Computed values

Mo1 S8 W3 (P6̄m2, No. 187), uniaxially strained by -0.5% along [11̄00]; PBE+D3(BJ); lowest Γ-point phonon frequency excluding acoustic modes (imaginary reported as negative): 20.46 1/cm
SnSb2Te4 (I-4m2), -1% uniaxial strain along [001]; GGA-PBEsol; mean ε_trans: 0.045 %
Br1 Cl1 Cs1 I1 Sn1 (P4/mmm, No. 123); r²SCAN; conduction-band effective mass: 0.10 mₑ
Al1 Cu1 (P4/mmm, No. 123), uniaxially strained by -0.75% along [110]; EAM (force field) (remark: doubtful: it relaxed to a cell whose proportions differ from the given one's by over 8%; without LO-TO splitting); top zone-centre optical mode: 319 1/cm
S1 Se2 V2 (P3̄m1, No. 164), 1 GPa; PBE+D3(BJ) (remark: doubtful); density of electronic states g(E) within roughly 0.2 eV on either side of the Fermi level: 0.607 states/eV per atom; degree of spin polarisation around E_F: 77.34 %
β-silicon carbide; GGA-PBE (remark: doubtful: it includes the strain energy of another functional's geometry); formation energy from the elements: -0.27 eV atom⁻¹ [observed: formation enthalpy = -0.338 eV/atom (cubic, beta, 298.15 K)]
alpha-quartz silica; GGA-PBE; V/N: 12.8 Å³ per atom [observed: volume = 13.03 Å³/atom (diffraction)]
zinc-blende GaAs (F-43m), +0.8% uniaxial strain along [110]; GGA-PBE; lowest Γ-point phonon frequency excluding acoustic modes (imaginary reported as negative): 247.8 1/cm
S1 Se1 Ta1 (P6₃mc, No. 186), 1 GPa; r²SCAN; density of electronic states g(E) within roughly 0.2 eV on either side of the Fermi level: 0.780 states/eV per atom
Cu2 La1 Sb4 Y1 (P4mm, No. 99), under biaxial strain of +2.4% in the (110) plane; revPBE; theoretical band gap: 0.00 eV
wurtzite indium antimonide (P6₃mc, No. 186); GGA-PBE; calculated density: 5.421 g/cm³; mean NN distance: 2.863 Å; cell parameter a: 4.668 Å; c: 7.681 Å; average nearest-neighbor distance at the 4-coordinate Sb site: 2.866 Å [observed: InSb (P63mc): a = 4.571, c = 7.522 Å (nanostructure, X-ray diffraction); InSb (cubic, F-43m): density = 5.78 g/cm³]
MnCo2 (Fd-3m); GGA-PBEsol; bulk modulus B: 184 GPa